First-principles data

Within r²SCANh, Bi2Ti2O7 (Fd-3m) is found to have a volume of 12 Å³/atom.
Within r2SCAN, tetragonal ZrMoGa₃ (I4/m) (spin-restricted) is found to have a density of 7.92 g/cm³, a cohesive energy of 4.25 eV/atom and a states at Fermi level of 0.555 per eV per atom.
Within r²SCAN+rVV10, V2AlAs3 (Amm2) is found to have a density of 5.32 g/cm³, an energy above competing phases of 66 meV/atom, a cohesive energy of 4.38 eV/atom and a states at Fermi level of 0.20 per eV per atom.
monoclinic Ir₂MoO₇ (P2₁/c) was studied in r²SCAN+rVV10, where its formation energy equals -1.4 eV/atom.
Within r2SCAN, Mo2PdCu (P21) is found to have a density of 10.38 g/cm³, an energy above competing phases of 24 meV/atom, a cohesive energy of 4.85 eV/atom and a states at Fermi level of 0.50 per eV per atom.
Within r2SCAN, orthorhombic NaBe₄N₃ (Cmcm) is found to have a bulk modulus of 166 GPa.
tetragonal Al₂SiO₅ (P4₂/mnm) was studied in HSE06, where its calculated least direct gap equals 5.25 eV. As measured, Al2SiO5 (Pnma) has a band gap of 9.1 eV (single crystal, XPS valence edge plus core-level electron energy loss onset).
Within r2SCAN, orthorhombic TiTaN₃ (Ibca) is found to have a calculated least direct gap of 0.74 eV.
Within r2SCAN, orthorhombic Mg₂Al₂O₅ (Imma) is found to have a calculated least direct gap of 4.99 eV.
monoclinic MgPd₅P₄ (P2₁/c) was studied in r²SCAN+rVV10, where its volume equals 16 Å³/atom.
The (001) face of triclinic WMoS₈ (P1) was studied in r²SCAN+D4, where its surface energy equals 0.1 J/m2.
Within r²SCAN+rVV10, CoGaSb2 (Cm) is found to have a formation energy of 0.0 eV/atom.
Within r2SCAN, tetragonal MnGaN₂ (I4̄2d) is found to have a calculated band gap of 0.0 eV.
Within r²SCAN+rVV10, tetragonal In₃Ga₂Sb₅ (I4̄m2) is found to have a formation energy of -0.2 eV/atom.
Within r2SCAN, orthorhombic Mg₂Sc₂O₅ (Cmcm) is found to have a volume of 10 Å³/atom.
monoclinic dinitrogen tetraoxide (P2₁/c) was studied in rev-vdW-DF2, where its volume equals 13 Å³/atom. Experiment gives it a volume of 13.54 Å³/atom (228 K, diffraction).